Calculated properties

Crystal, Symmetry, Case, Functional, Remark, Result, lab value
NbCuKN2, "P-4m2, no. 115", -, SevenNet-0 (machine-learned potential), -, lowest q = 0 optical phonon frequency ν_opt (minus sign if imaginary) -51.73 1/cm, -
CaCr2O4 (calcium chromite), "Fd-3m, no. 227", spins ferromagnetic, LDA+U, -, calculated E_gap 2.6 eV, -
hcp Mg, P63/mmc, -, vdW-DF-cx, -, electronic density of states near the Fermi level (within about 0.2 eV) 0.419 states/eV per atom, -
2H delafossite cuprous aluminate, -, -, GGA-PBE, without LO-TO splitting, highest Γ-point phonon frequency 813 1/cm, "CuAlO2 (delafossite, R-3m): highest zone-centre phonon = 767 cm⁻¹ (powder, Raman spectroscopy)"